Zr5TiSn2 in I4/mmm | HSE12s | minimum optical phonon frequency ω_min at the Γ point (imaginary modes negative): 40.01 1/cm
rhombohedral N8Si3Zr3 in R-3m | PBEsol | minimum optical phonon frequency ω_min at the Γ point (imaginary modes negative): 119.5 1/cm
SrCaAg2 in Amm2 | PET-OMat-S (machine-learned potential) | minimum optical phonon frequency ω_min at the Γ point (imaginary modes negative): 71.31 1/cm
trigonal In2Rh2Sn in P-3m1, (0001) in-plane biaxial strain of +3% | SevenNet-l3i5 (machine-learned potential) | minimum optical phonon frequency ω_min at the Γ point (imaginary modes negative): 64.54 1/cm
Ag2ZnGeS3Te in Cm, on the lattice of Ag2ZnSnS3Te | PBEsol | minimum optical phonon frequency ω_min at the Γ point (imaginary modes negative): 46.19 1/cm
TiNbSi2As2 in P4mm | PET-OMat-S (machine-learned potential) | minimum optical phonon frequency ω_min at the Γ point (imaginary modes negative): 107.5 1/cm
beta-indium(II) selenide | rVV10 | minimum optical phonon frequency ω_min at the Γ point (imaginary modes negative): 16.53 1/cm
tetragonal GaLa3Zn2 in P4/mmm, (100) in-plane biaxial strain of -0.75% | PBEsol | minimum optical phonon frequency ω_min at the Γ point (imaginary modes negative): 61.91 1/cm
trigonal BrCs3F2 in P-3m1, (10-10) in-plane biaxial strain of -3% | PBEsol | minimum optical phonon frequency ω_min at the Γ point (imaginary modes negative): 39.42 1/cm | average high-frequency dielectric constant: 2.659 | mean long-wavelength refractive index: 1.631
monoclinic In2Sn in C2/m | PET-OMAD-S (machine-learned potential) (remark: doubtful: it relaxed to a cell whose proportions differ from the given one's by over 8%) | minimum optical phonon frequency ω_min at the Γ point (imaginary modes negative): 32.67 1/cm
PtNiSi in P4/nmm | HSE06 | minimum optical phonon frequency ω_min at the Γ point (imaginary modes negative): 106.3 1/cm
alpha-quartz germanium(IV) oxide in P3121, under +4.5% shear between [1-100] and [11-20] | PBEsol | minimum optical phonon frequency ω_min at the Γ point (imaginary modes negative): 112.0 1/cm | average high-frequency dielectric constant: 3.211 | mean long-wavelength refractive index: 1.792; vs experimental value: unstrained GeO2 (P42/mnm): electronic permittivity = 4.1 (in the basal plane); unstrained GeO2 (quartz, P3121): refractive index = 1.735
monoclinic CGe5 in P21, [010] axis strained uniaxially by +3% | PBEsol | minimum optical phonon frequency ω_min at the Γ point (imaginary modes negative): 47.24 1/cm
rhombohedral Eu4MgSe2Te3 in R3m | MACE-MPA-0 (machine-learned potential) | minimum optical phonon frequency ω_min at the Γ point (imaginary modes negative): 33.30 1/cm
rhombohedral Br6In2NaY in R3 | PBEsol | minimum optical phonon frequency ω_min at the Γ point (imaginary modes negative): 38.79 1/cm | average high-frequency dielectric constant: 4.108 | mean long-wavelength refractive index: 2.027 | birefringence (ne − no): -0.051
monoclinic H6NO2P in C2/m | optB88-vdW | minimum optical phonon frequency ω_min at the Γ point (imaginary modes negative): -726.0 1/cm
tetragonal F2Mn2OSr2Te2 in I4/mmm, [110] axis strained uniaxially by -1.5% | PBEsol | minimum optical phonon frequency ω_min at the Γ point (imaginary modes negative): 64.17 1/cm
monoclinic ordered Sn0.25Si0.75 in C2/m | PBEsol | minimum optical phonon frequency ω_min at the Γ point (imaginary modes negative): 55.23 1/cm | lattice thermal conductivity (κxx + κyy + κzz)/3 at room temperature: 28.75 W/(m K) | average lattice thermal conductivity of the isotopically pure crystal at room temperature: 30.76 W/(m K)
orthorhombic IrNbNiPt in Pmmm | PET-OMat-S (machine-learned potential) | minimum optical phonon frequency ω_min at the Γ point (imaginary modes negative): 84.20 1/cm
hexagonal Br6Ra2Sr in P-62m | PBEsol | minimum optical phonon frequency ω_min at the Γ point (imaginary modes negative): 43.59 1/cm | average high-frequency dielectric constant: 3.864 | mean long-wavelength refractive index: 1.966 | birefringence (ne − no): -0.038
tetragonal Mn3Pt2 in P4/mmm, [100] axis strained uniaxially by +1% | PET-OMat-S (machine-learned potential) (remark: not the ground state) | minimum optical phonon frequency ω_min at the Γ point (imaginary modes negative): 43.38 1/cm
cubic CaTiF6 (calcium fluorotitanate) in Fm-3m, [110] axis strained uniaxially by +2% | PBEsol | minimum optical phonon frequency ω_min at the Γ point (imaginary modes negative): 21.21 1/cm | average high-frequency dielectric constant: 2.152 | mean long-wavelength refractive index: 1.467
Mo3Pt in P2/m | PBEsol | minimum optical phonon frequency ω_min at the Γ point (imaginary modes negative): 88.34 1/cm
Co3SiAl2 in P4/mmm | r²SCAN | minimum optical phonon frequency ω_min at the Γ point (imaginary modes negative): 158.6 1/cm
RbLi2YCl6 in R-3, +1.8% shear strain between [0001] and [1-100] | PET-OMAD-S (machine-learned potential) | minimum optical phonon frequency ω_min at the Γ point (imaginary modes negative): 43.92 1/cm
TaSiP in P4/nmm | PBEsol | minimum optical phonon frequency ω_min at the Γ point (imaginary modes negative): 96.38 1/cm
trigonal As3Ga5InSb3 in P3m1, (0001) in-plane biaxial strain of +0.8% | N12 | minimum optical phonon frequency ω_min at the Γ point (imaginary modes negative): 34.78 1/cm
chalcopyrite copper indium ditelluride | CHGNet 0.3.0 (machine-learned potential) | minimum optical phonon frequency ω_min at the Γ point (imaginary modes negative): 16.37 1/cm
monoclinic ordered Sr0.5Ca0.5GeTe0.5S1.5 in Pm | PET-OMat-S (machine-learned potential) | minimum optical phonon frequency ω_min at the Γ point (imaginary modes negative): 36.11 1/cm
orthorhombic Ag4Al in Immm | HSE06 | minimum optical phonon frequency ω_min at the Γ point (imaginary modes negative): 55.51 1/cm
cubic IrLiSnZr in F-43m | PBEsol | minimum optical phonon frequency ω_min at the Γ point (imaginary modes negative): 155.1 1/cm | average high-frequency dielectric constant: 16.96 | mean long-wavelength refractive index: 4.118 | birefringence (ne − no): 0.000
rhombohedral MnTiF6 (manganese fluorotitanate) in R-3, lattice parameters set to MnNiF6 values | PBEsol | minimum optical phonon frequency ω_min at the Γ point (imaginary modes negative): 124.1 1/cm